Zn3Hg3S4Se2 (Pmm2), point defect Cu_{Zn} (site 3 of 3), 1 in every 6 substituted by HSE06 => substitution energy 2.04 eV
(11-20)-oriented BiInTe2 surface (R3m), 8.8 Å thick by LDA => ionization potential 4.70 eV
Cr2Se2ClI (Pmm2), 2D sheet, 1L nanosheet by HSE06 => computed band gap 1.02 eV
Cd3MgS3Se (P1), point defect Bi_{Cd} (next to 3 S and 1 Se), 1 in every 12 substituted by MS1 (remark: doubtful: it includes the strain energy of another functional's geometry) => substitution energy 2.40 eV
PdAu2Sn4 (C2/m) by MACE-MPA-0 (machine-learned potential) => shear modulus (Hill average) 14.54 GPa, Young's modulus (Hill average) 40.45 GPa, Poisson's ratio (Hill average) 0.391, longitudinal speed of sound in a polycrystal 2.898 km/s, transverse speed of sound in a polycrystal 1.225 km/s, elastic Debye temperature 143.2 K
Ru2Co (P-6m2) by PBEsol+DMFT => computed band gap 0.00 eV
In2AlP3 (C2221), neutral In-on-Al antisite, 24-atom cell by r2SCAN => mean outward shift of the defect site's first shell of neighbours 0.136 Å, largest shift of a host atom 0.143 Å
Rh5TiSc2B2 (P4/mbm), point defect C_{B}, 1 in every 8 substituted by BLYP (remark: doubtful: it includes the strain energy of another functional's geometry) => substitution energy 1.98 eV
RuBaO4F (C2/m) by PBEsol => lattice constant a 10.46 Å, lattice constant b 8.275 Å, lattice constant c 7.341 Å
Pt14MoNb (P4/mmm), neutral point defect V_{Pt} (site 5 of 5), 32-atom supercell, referenced to the pure elements by HSE06 (remark: doubtful: it includes the strain energy of another functional's geometry) => formation energy 1.60 eV
β-B3Si, point defect Ge_{B} (site 4 of 4), 1 in every 24 substituted by PBEsol => computed widest gap near the Fermi level 0.915 eV, computed gap between filled and empty levels 0.000 eV [experiment: undoped B3Si (Imma): band gap = 2.0 eV (diffuse reflectance)]
(10-10)-oriented Ni7Ti5 surface (P-3m1), 4.1 Å thick by PET-OMat-S (machine-learned potential) => surface energy 2.15 J/m²